Crystal  Space group  observed  Functional  Result
Rb2SeI2Br4  I4/m, No. 87  -  HSE06  theoretical minimum direct band gap 2.23 eV; theoretical Eg (with SOC) 1.77 eV
uranyl metaborate (UB2O6)  C2, No. 5  -  HSE06  theoretical minimum direct band gap 4.77 eV
AlReO5  Cc, No. 9  -  HSE06  theoretical minimum direct band gap 3.58 eV
CaCdGe2N4  I-4  -  HSE06  theoretical minimum direct band gap 2.77 eV; crystallographic density Dx 5.56 g/cm³; energy above the lowest-energy combination of other phases 43 meV/atom
α-dirubidium carbonate  P6_3/mmc, No. 194  -  HSE06  theoretical minimum direct band gap 5.02 eV
LiB5C  P212121  -  HSE06  theoretical minimum direct band gap 2.26 eV
MgHgPO4  C2/c, No. 15  -  HSE06  theoretical minimum direct band gap 4.17 eV
plumbous bromide (PbBr2)  P-3, No. 147  PbBr2 (Pnma): band gap 4.1 eV (8 K, two-photon excitation spectroscopy)  r2SCAN  theoretical minimum direct band gap 2.89 eV
Ba(N3)I  I4/mmm, No. 139  -  HSE06  theoretical minimum direct band gap 4.74 eV
Li3TlHgTe3  Pmm2  -  HSE06  theoretical minimum direct band gap 1.78 eV
Ac3CuGeO7  P63  -  HSE06  theoretical minimum direct band gap 2.92 eV
Li3VO4  P63mc  Li3VO4 (Pmn21): optical gap 3.87 eV (single crystal, UV-visible transmission edge)  HSE06  theoretical minimum direct band gap 5.80 eV